We ran rVV10 on ordered SnS0.5Se0.5Te (Cm, monoclinic) and found that its DOS near EF (about ±0.4 eV) is 0.427 states/eV per atom.
We ran PBE on Hf2CN (Pmmn) and found that its longest N bond length in the first coordination shell is 2.343 Å.
We ran PBE on an atomically thin sheet of GaN and found that its average in-plane Young's modulus Y2D is 109.6 N/m.
We ran r2SCAN on L12 Cu3Ag (Pm-3m) (-2% biaxial strain in the (001) plane) (remark: doubtful) and found that its average band velocity magnitude at EF is 8.822 10⁵ m/s.
When Ag3Pd3Sn2 (Pm, monoclinic) is calculated with AM05, the DOS near EF (about ±0.2 eV) is 0.356 states/eV per atom.
We ran PBE on ordered InSb0.75As0.25 (P-43m, cubic) and found that its enthalpy of formation is -0.1 eV atom⁻¹.
When CsO3Cl (R3m, rhombohedral) (under biaxial strain of +1.5% in the (11-20) plane, other dimensions fixed) is calculated with PBE+D3(BJ), the strain-induced change in total energy is 1.009 meV per atom and the mean in-plane stress σ∥ (positive = tensile) is 0.501 GPa.
We ran r2SCAN on ZnSiN2 (R3m, rhombohedral) (P = 5 GPa) and found that its harmonic mean of the directional hole effective masses is 0.708 m_0.
When YAl2N3 (Cmc21, orthorhombic) (uniaxially strained by +2% along [010]) is calculated with PBEsol, the a-axis length is 10.04 Å, the unit cell dimension b is 5.862 Å, the c-axis length is 5.076 Å, the D_calc is 4.109 g/cm3, the mean nearest-neighbour distance is 1.955 Å and the minimum distance from Y to its nearest neighbors is 2.252 Å.
When ordered W0.5Mo0.5N (P63/mmc, hexagonal) ((0001)-plane biaxial strain: -0.8%) is calculated with PBEsol, the DOS near EF (about ±0.2 eV) is 0.339 states/eV per atom, the strain-induced change in total energy is 3.111 meV per atom and the mean in-plane stress σ∥ (positive = tensile) is -6.403 GPa.
We ran LDA on ZrSSe (P3m1, trigonal) and found that its calculated smallest direct gap is 1.145 eV.
When ordered AlSe0.5S0.5 (P-6m2, hexagonal) ((0001)-plane biaxial strain: +1.5%) is calculated with HSE06@PBE, the calculated E_gap is 1.9 eV.
When LaNi2Cd4 (P42/mnm) is calculated with PBE, the a-axis length is 7.980 Å and the c-axis length is 4.494 Å.
When Pb4SnSe5 (I4/mmm, tetragonal) (+2.25% [100]/[001] shear strain) is calculated with GFN1-xTB (tight binding), the strain-induced change in total energy is 0.609 meV per atom and the shearing stress (τ) is 0.329 GPa.
We ran LDA on NbPbS2 (P63/mmc, hexagonal) and found that its elastic stiffness constant C44 is 7.21 GPa and its ν (Hill average) is 0.346.
When Hg4TeSeS2 (Fmm2) (on the lattice of In4TeSeS2) is calculated with PBEsol (remark: doubtful), the DOS near EF (about ±0.2 eV) is 0.275 states/eV per atom.
We ran r2SCAN on ordered PtS0.5Se1.5 (P3m1, trigonal) and found that its calculated E_gap is 0.0 eV.
When ordered Hf0.75Zr0.25O2 (P-42m, tetragonal) ((001)-plane biaxial strain: -0.5%) is calculated with PET-MAD-S 1.6 (machine-learned potential), the strain-induced change in total energy is 1.088 meV per atom and the mean in-plane stress σ∥ (positive = tensile) is -3.084 GPa.
When rock salt TiN is calculated with LDA, the mean atomic volume is 9 Å³ per atom. When it is measured, the volume is 9.49 Å³/atom (diffraction).
When TaNiSi2 (I4/mmm, tetragonal) is calculated with PBE, the enthalpy of formation is -0.2 eV atom⁻¹.
We ran PBE on CoPd (R-3m, rhombohedral) ((10-10)-plane biaxial strain: +1.5%) and found that its mean atomic volume is 14 Å³ per atom.
We ran r2SCAN on HfTiTaN3 (P3m1, trigonal) (remark: doubtful: it includes the strain energy of another functional's geometry) and found that its enthalpy of formation is -1.7 eV atom⁻¹.
We ran PBE on WHfO4 (Cmmm, orthorhombic) ((001)-plane biaxial strain: -1.2%) and found that its longest W bond length in the first coordination shell is 2.066 Å and its out-of-plane strain ε⊥ for the (001) orientation is 1.431 %.
We ran GFN1-xTB (tight binding) on fcc Pt (P = 12 GPa) and found that its mean atomic volume is 16 Å³ per atom. Experimentally, Pt (Fm-3m) at ambient pressure has a volume of 15.08 Å³/atom (diffraction).
When Li4RuIrO6 (C2, monoclinic) ((010)-plane biaxial strain: +2.4%) is calculated with PBE, the a-axis length is 5.237 Å, the unit cell dimension b is 8.718 Å, the c-axis length is 5.304 Å, the D_calc is 6.057 g/cm3, the mean nearest-neighbour distance is 2.059 Å and the minimum distance from O to its nearest neighbors is 2.018 Å.
When ordered In0.6Ga0.2Al0.2Sb (R3m, rhombohedral) is calculated with MACE-MPA-0+D3(BJ) (machine-learned potential), the modulus of rigidity (Hill average) is 19.53 GPa, the modulus of elasticity (Hill average) is 51.56 GPa, the elastic stiffness constant C11 is 79.68 GPa, the elastic stiffness constant C12 is 33.82 GPa, the elastic stiffness constant C13 is 28.50 GPa and the elastic stiffness constant C33 is 88.86 GPa.
When MgI2 (R-3m, rhombohedral) is calculated with HSE06@PBE, the calculated E_gap is 4.2 eV.
We ran PBE on FeNiO2 (P4/mmm, tetragonal) and found that its net magnetization is 1.5 μ_B/atom.
When ordered Mg0.125Hg0.375Zn0.5S (Pm, monoclinic) (uniaxially strained by +2.25% along [100]) is calculated with PBEsol, the a-axis length is 6.994 Å, the unit cell dimension b is 3.895 Å, the c-axis length is 12.93 Å, the D_calc is 5.394 g/cm3, the mean nearest-neighbour distance is 2.382 Å and the minimum distance from Zn to its nearest neighbors is 2.309 Å.
When an atomically thin sheet of GeSb2S4 is calculated with HSE06, the calculated smallest direct gap is 0.637 eV.
We ran PBEsol on NiVO3 (Cmcm, orthorhombic) (remark: doubtful) and found that its enthalpy of formation is -1.7 eV atom⁻¹.
We ran r2SCAN on Mg3Cd3SeTe5 (P3m1, trigonal) and found that its enthalpy of formation is -0.8 eV atom⁻¹.